PtCu3 (space group Pm-3m) by PBE → formation energy -0.14 eV per atom [measured: formation enthalpy -43.19 kJ/mol, or -0.1119 eV/atom (powder, direct synthesis calorimetry)]
ordered AlP0.5As0.5 (space group R3m), neutral Al-site vacancy (next to 3 As and 1 P), pure-element reservoirs, 52-atom supercell by PBEsol (remark: doubtful: it includes the strain energy of another functional's geometry) → formation energy 3.90 eV
Ru2Si (space group Pnma) by optB86b-vdW → density of states within about 0.4 eV of the Fermi level 0.774 states/eV per atom
InAl2GaO6 (space group Cm) by PBE → density 4.924 g/cm³, mean distance to the nearest neighbour 1.840 Å, lattice constant a 12.62 Å, lattice constant b 3.110 Å, lattice constant c 5.885 Å, β of the conventional cell 102.4 °
MoGeSi (space group I4mm), Nb-on-Mo substitution, 1 in every 9 substituted by PET-MAD-S 1.6 (machine-learned potential) → substitution energy -0.08 eV
GaAl2Sb3 (space group P3m1), Zn substituting for Al (site 1 of 2), 25% Zn by PBE → lattice constant a 4.396 Å, lattice constant c 10.71 Å, mean distance from the doped site to its 4 nearest neighbours 2.662 Å, change in volume per atom -0.955 %
WMo3N4 (space group P-3m1), neutral Mo-on-W antisite, 32-atom cell by LDA → density of states within about 0.4 eV of the Fermi level 0.421 states/eV per atom
Co, (0001)-cut slab, thickness ≈ 8 Å by PBE → work function 4.99 eV
GeTe, (100)-cut slab, t ≈ 12 Å, outermost Ge atoms replaced with Cd by rev-vdW-DF2 → work function 4.89 eV
ordered In0.8Ga0.2Sb (space group I-4m2) by HSE06 → calculated band gap 0.25 eV [measured: In0.8Ga0.2Sb (alloy, F-43m): band gap 0.23 eV (polycrystal, 300 K, electrical and optical)]
NiCu2, (010)-cut slab, thickness ≈ 11 Å by LDA → work function 5.12 eV
hexagonal Na3Bi (space group P63/mmc), (0001) surface, 9.6 Å film by HSE06 → ionization potential 3.08 eV
PbBi (space group P4/mmm), (110) slab, thickness t = 12.2 Å by PBEsol → work function 3.97 eV
Sc2InGaO6 (space group R3), neutral In-on-Sc antisite (site 1 of 2), 40-atom cell by HSE06 → calculated widest gap near the Fermi level 4.807 eV, calculated gap between filled and empty levels 4.807 eV
InGa2AlO6 (space group Cm), neutral O vacancy (next to 1 Ga), 30-atom cell, from the pure elements by PBEsol (remark: doubtful: it includes the strain energy of another functional's geometry) → formation energy 3.88 eV
ordered Hf0.5Zr0.5N (space group I41/amd) by PET-OMat-S (machine-learned potential) → elastic constant C44 103.2 GPa, Poisson's ratio (Hill average) 0.269, longitudinal speed of sound in a polycrystal 6.367 km/s, transverse speed of sound in a polycrystal 3.579 km/s, elastic Debye temperature 519.3 K
rhombohedral Bi2Se3 (space group R-3m) by RPBE → calculated smallest direct gap 0.203 eV [measured: band gap 0.3 eV (298 K)]
ordered Mg0.5Zn0.5Se (space group P3m1) by PET-MAD-S 1.6 (machine-learned potential) (remark: without LO-TO splitting) → highest zone-center phonon frequency 294 cm⁻¹
pyrite-type ZnSe2 (space group Pa-3), (110) surface, 4.5 Å film by PBE → electron affinity 4.28 eV
BiSb3Se3Te3 (space group Pm), neutral Se-on-Te antisite (next to 2 Bi and 1 Sb), 40-atom cell, from the pure elements by r2SCAN+rVV10 (remark: doubtful: it includes the strain energy of another functional's geometry) → formation energy -0.31 eV
GaS (space group R-3m), sheet, 1 layer by r2SCAN+D4 → electron affinity 3.48 eV
Si2GeN4 (space group P21/m), (010) slab, thickness t = 7.5 Å by PBE → surface energy 2.36 J/m²
Ta2Ti2P3N (space group I4/mmm) by PBE+rVV10L → density of states within about 0.4 eV of the Fermi level 0.685 states/eV per atom
MoRu (space group P-6m2), (11-20) slab, thickness t = 6.9 Å by BLYP (remark: doubtful: it includes the strain energy of another functional's geometry) → surface energy 1.98 J/m²